Calculated properties

Calculations on the (010) face of Li₂AgCl₃ (Immm, no. 71) (13.1 Å slab) with DFT-HSE06 yield an ionization energy of 6.6 eV.
With LAK, we obtain for a Cr substitutional on W in a sheet of WSSe (8.33% Cr substitution) (remark: doubtful) an ionization energy of 5.2 eV.
With HSE06@PBE, we obtain for the (100) face of ordered Hf₀.₅Zr₀.₅O₂ (Pmmn, no. 59) (5.4 Å slab) an ionization energy of 5.8 eV.
Calculations on the (11-20) face of BeCdZnSe₃ (P3m1, no. 156) (5.9 Å slab) with DFT-PBEsol yield an ionization energy of 5.8 eV.
With HSE06@PBE, we obtain for the (11-20) face of ordered AlAs₀.₅Sb₀.₅ (P3m1, no. 156) (10.4 Å slab) an ionization energy of 5.3 eV.
With HSE06@PBE, we obtain for a sheet of Bi2STe2 an ionization energy of 5.8 eV.
Calculations on a two-dimensional structure of ordered Sn₀.₅Ge₀.₅Se (Pmc2₁, no. 26) (layer count 2) with HSE06@PBE (remark: doubtful) yield an ionization energy of 5.0 eV.
With DFT-r2SCAN, we obtain for the (100) face of PbSn₄Se₅ (I4/mmm, no. 139) (4.3 Å slab) an ionization energy of 5.0 eV.
Calculations on the (11-20) face of InBP₂ (R3m, no. 160) (7.2 Å slab) with DFT (LDA) yield an ionization energy of 5.2 eV.
Calculations on a two-dimensional structure of BiSb₃Se₃Te₃ (Cm, no. 8) (layer count 2) with DFT-r2SCAN (remark: doubtful) yield an ionization energy of 5.4 eV.
With DFT-HSE06, we obtain for a two-dimensional structure of ordered InTe₀.₅S₀.₅ an ionization energy of 6.2 eV.
Calculations on a (110) thin film of CdSe (cadmium selenide) (thickness ~9 Å, S replacing the outermost Se atoms) with DFT-r2SCAN yield an ionization energy of 6.1 eV.
Calculations on the (110) face of ordered Ge₀.₅Si₀.₅O₂ (C222₁, no. 20) (15.2 Å slab) with DFT-PBE yield an ionization energy of 8.2 eV.
With WC, we obtain for the (110) face of CaMgGe (F-43m, no. 216) (9.6 Å slab) an ionization energy of 3.2 eV.
With DFT-PBE, we obtain for the (110) face of TiSnSe₄ (Imma, no. 74) (5.2 Å slab) an ionization energy of 5.5 eV.
Calculations on a two-dimensional structure of ordered InTe₀.₅Se₀.₅ (Cm, no. 8) (layer count 2) with HSE06@PBE (remark: doubtful) yield an ionization energy of 5.5 eV.
Calculations on the (110) face of chalcopyrite magnesium silicon arsenide (8.4 Å slab) with r2SCAN+rVV10 yield an ionization energy of 5.4 eV.
With LDA+U, we obtain for the (10-10) surface of wurtzite CuCl (P63mc) (13.2 Å film) an ionization energy of 6.7 eV.
Calculations on the (11-20) face of NaBeAs (P6₃/mmc, no. 194) (9.6 Å slab) with DFT-PBE yield an ionization energy of 4.4 eV.
In experiments on SiO2 (amorphous), the ionisation energy is 9.4 eV. With BLYP, we obtain for the (100) face of alpha-cristobalite silica (P4₁2₁2, no. 92) (7.6 Å slab) an ionization energy of 7.9 eV.
Calculations on the (11-20) face of NaSnP (P6₃mc, no. 186) (3.9 Å slab) with PBE0@PBE yield an ionization energy of 4.5 eV.
Calculations on the (11-20) face of GaBSb₂ (R3m, no. 160) (8.0 Å slab) with DFT-PBEsol yield an ionization energy of 4.7 eV.
When WS2 (R3m) is measured, the ionisation energy is 5.74 eV (film, 1 layer). With DFT-r2SCAN, we obtain for a sheet of WS2 (P63/mmc) (2 layers) an ionization energy of 5.5 eV.
Calculations on the (11-20) surface of CdPbSeTe (P3m1) (11.6 Å film) with DFT-PBEsol yield an ionization energy of 4.8 eV.